rhombohedral CsNa<sub>2</sub>LaI<sub>6</sub> (R3, rhombohedral) | r²SCAN | lowest zone-centre optic mode frequency (negative when imaginary): 25.61 cm-1 | mean electronic dielectric constant ε<sub>∞</sub>: 3.229 | static refractive index n(0) averaged over directions: 1.797 | extraordinary minus ordinary refractive index: -0.003
hexagonal LaPtZn (P-6m2, hexagonal) | r²SCAN | cell volume per atom: 22.5 Å³/atom
monoclinic Mg<sub>6</sub>Ga<sub>3</sub>Si<sub>2</sub>Ge (C2, monoclinic), -1.6% biaxial strain in the (001) plane | r²SCAN | cell volume per atom: 18.9 Å³/atom
rhombohedral BiCrF<sub>6</sub> (R-3, rhombohedral) | r2SCAN+rVV10 | formation enthalpy: -2.84 eV/atom
tetragonal LaRuCoAs<sub>2</sub> (I-4m2, tetragonal), on the lattice of SrRuCoAs2 | r²SCAN | density of states within about 0.2 eV of the Fermi energy: 0.479 states/eV per atom | Drude plasma energy ħω_p averaged over directions: 3.567 eV | ab-plane unscreened plasma frequency: 3.311 eV | c-axis Drude plasma frequency: 4.029 eV | ρ × λ (directional average): 18.30 10⁻¹⁶ Ω m² | ρλ figure of merit for basal-plane transport: 22.49 10⁻¹⁶ Ω m²
rhombohedral Sn<sub>2</sub>HfSiO<sub>6</sub> (R3, rhombohedral) | vdW-DF-cx (remark: doubtful: it includes the strain energy of another functional's geometry) | formation enthalpy: -2.38 eV/atom
CaLa2Te3 (P-3m1), +5.4% shear strain between [0001] and [1-100] | HSE03 | lowest zone-centre optic mode frequency (negative when imaginary): 65.86 cm-1
orthorhombic Sc<sub>2</sub>Ru<sub>4</sub>BCSi<sub>2</sub> (Amm2, orthorhombic), on the lattice of Sc2Co4BCSi2 | GGA-PBEsol (remark: without LO-TO splitting) | top zone-centre optical mode: 800 cm-1
AgAlTe2 (I-42d) | PET-OMat-S (machine-learned potential) | cell volume per atom: 31.5 Å³/atom [experimental value: volume = 29.31 Å³/atom (diffraction)]
Ba2SiGe (Amm2) | r²SCAN | density of states within about 0.2 eV of the Fermi energy: 0.247 states/eV per atom | Drude plasma energy ħω_p averaged over directions: 1.592 eV | ρ × λ (directional average): 82.39 10⁻¹⁶ Ω m²
rhombohedral calcium hafnate (R-3, rhombohedral) | LDA+U | calculated lowest direct band-gap energy E<sub>dir</sub>: 5.147 eV
monoclinic Ag<sub>2</sub>CdGeSe<sub>3</sub>Te (Cm, monoclinic) | PET-OMat-S (machine-learned potential) | lowest zone-centre optic mode frequency (negative when imaginary): 27.38 cm-1
tetragonal CaZr<sub>2</sub>Ir<sub>2</sub> (I4/mmm, tetragonal), +3% biaxial strain in the (001) plane | PET-OMAD-S (machine-learned potential) (remark: without LO-TO splitting) | top zone-centre optical mode: 236 cm-1
InAl2As2Bi (P3m1) | GGA-PBEsol (remark: without LO-TO splitting) | top zone-centre optical mode: 349 cm-1
triclinic Na<sub>4</sub>H<sub>4</sub>TeS<sub>3</sub> (P1, triclinic) | r²SCAN | effective mass of electrons: 0.32 m0
tetragonal ZnAl<sub>6</sub>SnN<sub>8</sub> (P-42m, tetragonal) | GGA-PBEsol | lowest zone-centre optic mode frequency (negative when imaginary): 146.5 cm-1 | mean electronic dielectric constant ε<sub>∞</sub>: 5.422 | lattice thermal conductivity at 300 K, averaged over x, y and z: 56.81 W/(m·K) | κ<sub>L</sub> (⊥ c, 300 K): 60.11 W/(m·K) | lattice contribution to the c-axis thermal conductivity at 300 K: 50.21 W/(m·K) | isotopically pure lattice thermal conductivity κ<sub>pure</sub> at 300 K, averaged over x, y and z: 61.24 W/(m·K)
tetragonal Na<sub>2</sub>AuPO<sub>4</sub> (I-42m, tetragonal) | MACE-MPA-0 (machine-learned potential) | lowest zone-centre optic mode frequency (negative when imaginary): -75.30 cm-1
C2H6Zn (P21/c) | HSE06+D3 | lowest zone-centre optic mode frequency (negative when imaginary): 43.47 cm-1
tetragonal lithium aluminum selenide (I4/mcm, tetragonal) | PET-OMAD-S (machine-learned potential) (remark: without LO-TO splitting) | top zone-centre optical mode: 402 cm-1
rhombohedral Zn<sub>7</sub>Se<sub>2</sub>Te<sub>5</sub> (R3m, rhombohedral) | PET-MAD-S 1.6 (machine-learned potential) | lowest zone-centre optic mode frequency (negative when imaginary): 25.32 cm-1
tetragonal Hg<sub>2</sub>CuSbS<sub>4</sub> (I-42m, tetragonal) | GGA-PBEsol | cell volume per atom: 24.0 Å³/atom
tetragonal TaAlC<sub>2</sub> (P4/mmm, tetragonal) | HSE | K<sub>0</sub>: 282 GPa
orthorhombic indium monosulfide (Pnnm, orthorhombic), -0.5% biaxial strain in the (100) plane | r2SCAN+rVV10 | cell volume per atom: 23.7 Å³/atom [experimental value: unstrained InS (Pnnm): volume = 23.29 Å³/atom (diffraction)]
Y3RuAl3Sn2 (P-62m), on the lattice of Sc3RuAl3Sn2 | optB88-vdW | density of states within about 0.2 eV of the Fermi energy: 0.393 states/eV per atom